First-principles data

PBEsol, harmonic gives ThCu2Ge2 (I4/mmm) a lowest Γ-point optical phonon frequency (PBEsol, negative if imaginary) of -41 cm^-1, a GGA-PBEsol frequency of the top Gamma-point phonon excluding the LO shift of 252 cm^-1, a minimum phonon wavenumber over wave vectors that double the unit cell (DFT-PBEsol, negative when imaginary) of 19 cm^-1, a PBEsol frequency of the most unstable phonon mode (negative, or 0 if no mode is unstable) of -41 cm^-1 and a PBEsol highest phonon frequency ω_max of 263 cm^-1.

PBEsol, harmonic predicts that Ba2CaTeO6 (Fm-3m) has a lowest Γ-point optical phonon frequency (PBEsol, negative if imaginary) of -54 cm^-1, a GGA-PBEsol frequency of the top Gamma-point phonon excluding the LO shift of 733 cm^-1, a minimum phonon wavenumber over wave vectors that double the unit cell (DFT-PBEsol, negative when imaginary) of 61 cm^-1, a PBEsol frequency of the most unstable phonon mode (negative, or 0 if no mode is unstable) of -54 cm^-1 and a PBEsol highest phonon frequency ω_max of 733 cm^-1. When it is measured, the highest zone-centre phonon is 748 cm⁻¹ (powder, Raman).

PBEsol, harmonic gives SrGdBi (I4/mmm) a lowest Γ-point optical phonon frequency (PBEsol, negative if imaginary) of 52 cm^-1, a GGA-PBEsol frequency of the top Gamma-point phonon excluding the LO shift of 117 cm^-1, a minimum phonon wavenumber over wave vectors that double the unit cell (DFT-PBEsol, negative when imaginary) of 24 cm^-1, a PBEsol frequency of the most unstable phonon mode (negative, or 0 if no mode is unstable) of 0 cm^-1, a PBEsol highest phonon frequency ω_max of 120 cm^-1 and an average phonon frequency (PBEsol) of 81 cm^-1.

PBEsol, harmonic predicts that zincblende Ge0.5Si0.5 has a lowest Γ-point optical phonon frequency (PBEsol, negative if imaginary) of 406 cm^-1, a GGA-PBEsol frequency of the top Gamma-point phonon excluding the LO shift of 406 cm^-1, a minimum phonon wavenumber over wave vectors that double the unit cell (DFT-PBEsol, negative when imaginary) of 75 cm^-1, a PBEsol frequency of the most unstable phonon mode (negative, or 0 if no mode is unstable) of 0 cm^-1, a PBEsol highest phonon frequency ω_max of 407 cm^-1 and an average phonon frequency (PBEsol) of 256 cm^-1. When Ge0.5Si0.5 (diamond-type random alloy, Fd-3m) is measured, the highest zone-centre phonon is 490 cm⁻¹ (film, 300 K, Raman scattering).

PBEsol, harmonic predicts that LaTiSbO6 (P312) has a lowest Γ-point optical phonon frequency (PBEsol, negative if imaginary) of 103 cm^-1, a GGA-PBEsol frequency of the top Gamma-point phonon excluding the LO shift of 657 cm^-1, a minimum phonon wavenumber over wave vectors that double the unit cell (DFT-PBEsol, negative when imaginary) of 9 cm^-1, a PBEsol frequency of the most unstable phonon mode (negative, or 0 if no mode is unstable) of 0 cm^-1, a PBEsol highest phonon frequency ω_max of 689 cm^-1 and an average phonon frequency (PBEsol) of 351 cm^-1.

PBEsol, harmonic predicts that BaErAuSe3 (Cmcm) has a lowest Γ-point optical phonon frequency (PBEsol, negative if imaginary) of 5 cm^-1, a GGA-PBEsol frequency of the top Gamma-point phonon excluding the LO shift of 186 cm^-1, a minimum phonon wavenumber over wave vectors that double the unit cell (DFT-PBEsol, negative when imaginary) of -13 cm^-1, a PBEsol frequency of the most unstable phonon mode (negative, or 0 if no mode is unstable) of -13 cm^-1 and a PBEsol highest phonon frequency ω_max of 189 cm^-1.

PBEsol, harmonic predicts that Ti3SnC (Pm-3m) has a lowest Γ-point optical phonon frequency (PBEsol, negative if imaginary) of 170 cm^-1, a GGA-PBEsol frequency of the top Gamma-point phonon excluding the LO shift of 640 cm^-1, a minimum phonon wavenumber over wave vectors that double the unit cell (DFT-PBEsol, negative when imaginary) of -85 cm^-1, a PBEsol frequency of the most unstable phonon mode (negative, or 0 if no mode is unstable) of -85 cm^-1 and a PBEsol highest phonon frequency ω_max of 643 cm^-1.